Simulation summary

Calculations on the magnesium sulfide MgS3 [Pmm2] with PBEsol (remark: doubtful: the k-mesh, or the interpolation on it, may be too coarse) yield an a of 4.057 Å, a length of lattice vector b of 4.980 Å, a unit-cell parameter c of 3.588 Å, a calculated density of 2.760 g/cm^3 and a mean nearest-neighbor separation of 2.383 Å.
With r2SCAN, we obtain for the lead iron oxide PbFe2O3 [P2_1/m] a largest local spin magnetic moment μ_spin of 3.580 μB.
Calculations on WMoO6 [Cmm2] (started as Cmm2 (form 2)) with SCAN (remark: doubtful: a label or description may not fit the structure that was computed) yield a relative energy with respect to the Cmm2 (form 1) polymorph of 0.030 meV atom⁻¹.
Calculations on the zinc hafnium tin oxide Zn2HfSnO6 [R3] (at 4 GPa) with PBEsol yield an εs of 20.
Calculations on FeCo4Ni3 [P-4m2] with PET-OMat-S (machine-learned potential) yield a G_VRH of 92.35 GPa, an isotropic Young's modulus in the Voigt–Reuss–Hill (VRH) scheme of 237.0 GPa, a C11 of 253.5 GPa, a C12 of 135.9 GPa, a C13 of 153.1 GPa and a C33 of 247.7 GPa.
Calculations on the strontium hafnium zirconium oxide Sr2HfZrO6 [P2_1/c] (ε_biax = +2.4% in the (001) plane, all other strains zero) with PBE yield an electron effective mass m* of 0.68 mₑ.
With B3LYP, we obtain for InSc2N3 [P-3m1] a calculated minimum direct energy gap of 3.743 eV.
With PBE, we obtain for Nb2AsP [Imm2] (under uniaxial strain of +1% in the [100] direction, other dimensions fixed) a calculated energy gap of 0.0 eV.
Calculations on Fe13Co3 [P4/mmm] with PBE yield a ΔHf of 0.0 eV atom⁻¹.
Calculations on the tin silicide Sn3Si5 [R3m] with GFN1-xTB (tight binding) yield a mean atomic volume of 26 Å3/atom.
With r2SCAN, we obtain for cubic magnesium stannide (at 6 GPa) a harmonic mean of the directional hole effective masses of 0.201 mₑ and a m.p. of 956.3 K. In experiments on Mg2Sn (CaF2 type, Fm-3m) at ambient pressure, the hole mass is 1.3 m_e (single value for the two degenerate upper valence bands). In experiments on Mg2Sn (cubic, Fm-3m) at ambient pressure, the melting point is 778 °C.
With PET-OMat-S (machine-learned potential), we obtain for Cs2LiSbI6 [Fm-3m] a ΔHf of -1.1 eV atom⁻¹.
With PBEsol, we obtain for the strontium calcium tantalum oxide SrCaTa2O6 [I-42m] (biaxially strained by +1.5% in the (110) plane) a calculated energy gap of 0.0 eV.
With PBE, we obtain for Pt [Im-3m] a mean atomic volume of 16 Å3/atom. In the lab, Pt (Fm-3m) shows a volume of 15.09 Å³/atom (diffraction).
With PBE0@PBE, we obtain for zinc tetraphosphide [P4_12_12] (+1.2% uniaxial deformation along [100]) a calculated energy gap of 2.0 eV.
Calculations on Cu2MnTiS4 [I-42m] with PBE (remark: not the ground state; doubtful) yield a harmonic mean of the directional hole effective masses of 0.784 mₑ.
With r2SCAN, we obtain for AlBN2 [P3m1] (biaxially strained by +3% in the (0001) plane) an out-of-plane strain normal to (0001) of -0.762 %.
With PBEsol, we obtain for Ni2In3 [P-3m1] (at 6 GPa) a calculated energy gap of 0.0 eV.
Calculations on rock-salt lanthanum nitride with PBE yield a longitudinal acoustic velocity (polycrystalline average) of 5.597 km s⁻¹, a polycrystalline transverse sound velocity of 3.152 km s⁻¹ and a θD from elastic constants of 393.5 K. In the lab, LaN (Fm-3m) shows a Debye temperature of 300 K (B1, calorimetric, computed per mole of metal atoms, not per mole of all atoms, low-temperature specific heat).
With rev-vdW-DF2, we obtain for the vanadium hafnium selenide VHf2Se6 [P-3m1] a calculated energy gap of 0.0 eV.
Calculations on the Co-Zn-Sn compound Co2ZnSn [P4/mmm] (FM spin arrangement) with PBE yield an average DOS within approximately ±0.4 eV of the Fermi level of 0.722 states/eV per atom, a spin polarization near EF of -0.46 % and a largest local spin magnetic moment μ_spin of 0.317 μB.
With PBE, we obtain for the Li-Y-Pd-Cd compound LiY3Pd2Cd2 [R-3m] an a of 4.684 Å, a unit-cell parameter c of 30.39 Å, a calculated density of 6.136 g/cm^3 and a mean nearest-neighbor separation of 2.907 Å.
Calculations on CdSnSiGeO7 [P1] (+2.4% uniaxial deformation along [010]) with PBEsol (remark: doubtful) yield a harmonic mean of the directional hole effective masses of 2.592 mₑ.
With LDA, we obtain for lithium iron arsenate [Pnma] (in the LiFePO4 lattice) a net magnetization of 0.6 μ_B/atom.